First-principles data

formula, symmetry, system, functional, density of states within about 0.2 eV of the Fermi energy [states/eV per atom], avg. Fermi velocity v_F [10⁵ m/s], spin polarization near the Fermi level [%], largest atomic spin magnetic moment [μ_B], observed
L10 FePt, P4/mmm, at 1.5 GPa, r2SCAN, 0.608, 5.407, -54.61, 3.273, "FePt (P4/mmm): ordered moment = 2.8 μB (for Fe, by neutron diffraction, on a bulk sample)"